With PBEsol, we obtain for LaAgCdAs2 (space group P3m1) an effective mass of electrons of 0.10 m0.

Calculations on Pt4HfSe9Te (space group P3m1, no. 156) (under biaxial strain of +1.6% in the (0001) plane) with HSE06+D3(BJ) yield a V/N of 21 Å3/atom.

With r²SCAN, we obtain for ordered Cd0.25Zn0.75O (space group Amm2, no. 38) an effective mass of electrons of 0.16 m0.

Calculations on AlZn3Ni4 (space group I4/mmm, no. 139) (lattice parameters set to Pt4Zn3Al values) with SevenNet-l3i5 (machine-learned potential) yield a lowest zone-centre optic mode frequency (negative when imaginary) of 70.99 cm^-1.

Calculations on ordered AgI0.25Cl0.75 (space group Pm-3m, no. 221) with PBEsol yield a V/N of 22 Å3/atom.

Calculations on Ca3Cd2As4 (space group C2/m) with r²SCAN yield a heat of formation of -1.0 eV/atom.

With r²SCAN, we obtain for SnHf2 (space group I4/mcm, no. 140) a V/N of 22 Å3/atom.

With optPBE-vdW, we obtain for SnFeMnV (space group F-43m, no. 216) a C44 of 91.43 GPa, a Poisson's ratio (Hill) of 0.296, an aggregate compressional wave velocity VP of 6.097 km s⁻¹, a transverse acoustic velocity vT in polycrystalline form of 3.281 km s⁻¹ and a θD from the mean sound velocity of 458.7 K.

With r²SCAN+rVV10, we obtain for Al3BN4 (space group R3m) a V/N of 9 Å3/atom.

Calculations on MgSrC4 (space group Cmmm, no. 65) with LDA yield an average electronic part of the relative permittivity of 3.677 and a directionally averaged long-wavelength refractive index of 1.917.

With optB86b-vdW, we obtain for Pd3Ag (space group I4/mmm) a density of states within about 0.2 eV of the Fermi energy of 1.408 states/eV per atom and a Fermi velocity averaged over the Fermi surface of 2.350 10⁵ m/s.

Calculations on ZnAu2SiTe4 (space group I-42m, no. 121) with PBEsol (remark: without LO-TO splitting) yield a highest-frequency Γ mode without LO–TO splitting of 321 cm^-1.

Calculations on Be4Te3O (space group P-43m) with PBEsol yield a bulk modulus B0 of 78 GPa.

With SevenNet-0 (machine-learned potential), we obtain for Mo6TaTi (space group Amm2, no. 38) a V/N of 16 Å3/atom.

With HSE06, we obtain for In3BN4 (space group P-43m) a Poisson's ratio (Hill) of 0.291, an aggregate compressional wave velocity VP of 6.605 km s⁻¹, a transverse acoustic velocity vT in polycrystalline form of 3.587 km s⁻¹ and a θD from the mean sound velocity of 515.1 K.

Calculations on AlAgPtW (space group F-43m, no. 216) with r²SCAN yield a ρ of 13.83 g cm⁻³, a ⟨dNN⟩ of 2.716 Å, an a-axis length of 6.273 Å and a mean bond length between the W site and its 8 nearest neighbours of 2.716 Å.

With r²SCAN+SOC, we obtain for La4Ru4Si3Ge (space group I4mm) (at 1.5 GPa) a V/N of 21 Å3/atom.

Calculations on coesite (SiO2) (under biaxial strain of -1% in the (010) plane) with B3LYP yield a computed lowest direct band-gap energy E_dir of 8.363 eV. In experiments on unstrained SiO2 (P42/mnm), the optical gap is 8.75 eV (single crystal, 290 K, optical absorption threshold).

Calculations on Ba2Sr2Zn4Si3Ge (space group I4mm) with HSE06 (remark: doubtful) yield a density of states within about 0.4 eV of the Fermi energy of 0.132 states/eV per atom.

With SOGGA, we obtain for beta-PbO2 (-0.75% uniaxial strain parallel to [100]) (remark: without LO-TO splitting) a highest-frequency Γ mode without LO–TO splitting of 622 cm^-1. In experiments on unstrained PbO2 (P42/mnm), the highest zone-centre phonon is 653 cm⁻¹ (Raman).

With GAM, we obtain for BaTiN2 (space group P4/nmm) a hole effective mass mh* harmonically averaged over directions of 0.835 m0, a VRH shear modulus G of 46.72 GPa, an E_Hill of 120.0 GPa, a C11 of 168.0 GPa and a C12 of 111.9 GPa.

With HSE06, we obtain for W2VNb (space group Fm-3m, no. 225) a lowest zone-centre optic mode frequency (negative when imaginary) of 156.7 cm^-1.

Calculations on NbAu4 (space group I4/m) with HISS yield a density of states within about 0.2 eV of the Fermi energy of 0.534 states/eV per atom.

With PBEsol, we obtain for PdSrH4 (space group Immm, no. 71) a transverse acoustic velocity vT in polycrystalline form of 1.982 km s⁻¹ and a θD from the mean sound velocity of 289.4 K.

With PBEsol, we obtain for AgScS2 (space group C2, no. 5) an εs of 22.

Calculations on MnScAlS2Se2 (space group P1) with LDA+U yield an effective mass of electrons of 1.41 m0.

Calculations on KRbO (space group F-43m, no. 216) with LDA yield a V/N of 22 Å3/atom.

With r²SCAN, we obtain for ZrLu2P3 (space group I4/mmm, no. 139) a density of states within about 0.4 eV of the Fermi energy of 0.250 states/eV per atom and an ω_max(Γ) of the simulation cell of 324.6 cm^-1.

Calculations on Bi2TbLi3 (space group P-3m1, no. 164) with HSE06 yield a density of states within about 0.2 eV of the Fermi energy of 0.024 states/eV per atom, a spin polarization ratio near the Fermi energy of 94.05 % and a maximum atom-resolved spin moment of 6.072 μB.

Calculations on Zn2RuY2 (space group I4/mmm, no. 139) with LDA (VWN) (remark: doubtful) yield a density of states within about 0.2 eV of the Fermi energy of 0.393 states/eV per atom.

Calculations on In3Al4P6As (space group R3m) with r²SCAN yield a V/N of 23 Å3/atom.

Calculations on RbMgCuSe2 (space group P2/c) (on the lattice of KMgCuSe2) with HSE06 yield a computed energy gap of 3.3 eV.